| Compound | Symmetry | Method | Atomic volume [Å3/atom] | expt. |
|---|---|---|---|---|
| Pt3Co3Fe2 | Pmmm, no. 47 | r²SCAN | 13 | - |
| Sc3HfCu2 | P4/mmm | r²SCAN | 19 | - |
| In6AuCa | P4/mmm, no. 123 | r²SCAN | 26 | - |
| V3Bi2K3O12 | C2/c, no. 15 | r²SCAN | 16 | volume = 15.81 Å³/atom (diffraction) |
| Cu2NaTeCl8 | P-1, no. 2 | r2SCAN+U+rVV10 | 24 | - |
| AlPd5Sb | P4/mmm, no. 123 | r²SCAN | 16 | - |
| ZnPt4Ni3 | I4/mmm, no. 139 | r²SCAN | 13 | - |
| ZnAu2Ni | P4/mmm, no. 123 | r²SCAN | 15 | - |
| GaVNi2 | I4/mmm, no. 139 | r²SCAN | 12 | GaVNi2 (Fm-3m): volume = 12.23 Å³/atom (diffraction) |
| KTP-type KSnO5P | - | r²SCAN | 15 | - |
| Sc3Ca2S6 | C2/m, no. 12 | r²SCAN | 21 | - |
| Fe10O9F11 | Pm, no. 6 | r2SCAN+U | 11 | - |